triclinic C10H6O2N2F6 [P-1]
functional: r2SCAN+rVV10
atomic volume: 9.6 Å³ per atom
experimental value: volume 10.64 Å³/atom (294 K, diffraction)

monoclinic K2CmF7 [C2/c]
functional: r2SCAN
atomic volume: 14.8 Å³ per atom

ScNbRu2 [Pmma]
functional: r2SCAN
atomic volume: 16.1 Å³ per atom

orthorhombic FeMn3 [Immm]
functional: r2SCAN
atomic volume: 12.6 Å³ per atom

monoclinic AlAg2Pd8 [C2/m]
functional: r2SCAN
atomic volume: 15.2 Å³ per atom

orthorhombic Zn2IrY [Pnma]
functional: r2SCAN
atomic volume: 18.3 Å³ per atom

monoclinic Cs3HIF [P2_1/m]
functional: r2SCAN+rVV10
atomic volume: 37.6 Å³ per atom

Ba7In10 [R-3m]
functional: r2SCAN
atomic volume: 35.5 Å³ per atom

hexagonal Zn6Zr2Hf [P6/mmm]
functional: r2SCAN
atomic volume: 16.8 Å³ per atom

CaLa8Y2 [C2/m]
functional: r2SCAN
atomic volume: 37.7 Å³ per atom

monoclinic Zn2AuSc2 [Cm]
functional: r2SCAN
atomic volume: 18.4 Å³ per atom

triclinic AgSe6Br2 [P-1]
functional: r2SCAN+rVV10
atomic volume: 26.7 Å³ per atom

orthorhombic GeTaS3 [Pnma]
functional: r2SCAN+rVV10
atomic volume: 23.0 Å³ per atom

SrAgF6 [R-3m]
functional: r2SCAN
atomic volume: 13.4 Å³ per atom

orthorhombic Cu2Sr2O5 [Ima2]
functional: r2SCAN
atomic volume: 13.0 Å³ per atom

C18H12O4S4 [P-1]
functional: r2SCAN+rVV10
atomic volume: 10.6 Å³ per atom
experimental value: volume 11.15 Å³/atom (170 K, diffraction)